{"formula": "Ag-Cu-Sn compound AgCu2Sn", "sg": "No. 6", "xc": "r2SCAN", "volume [Å³ per atom]": 15.8}
{"formula": "α-PbO2-type tin(IV) oxide", "xc": "PBE", "volume [Å³ per atom]": 12.4, "measured": "SnO2 (P42/mnm): volume 11.97 Å³/atom (diffraction)"}
{"formula": "tantalum vanadium molybdenum oxide (TaVMoO8)", "sg": "No. 8", "case": "at p = 7.5 GPa", "xc": "MACE-MPA-0 (machine-learned potential)", "volume [Å³ per atom]": 13.2}
{"formula": "cubic titanium(IV) oxide", "sg": "No. 225", "xc": "Buckingham (force field)", "volume [Å³ per atom]": 9.3, "measured": "TiO2 (P42/mnm): volume 10.41 Å³/atom (diffraction)"}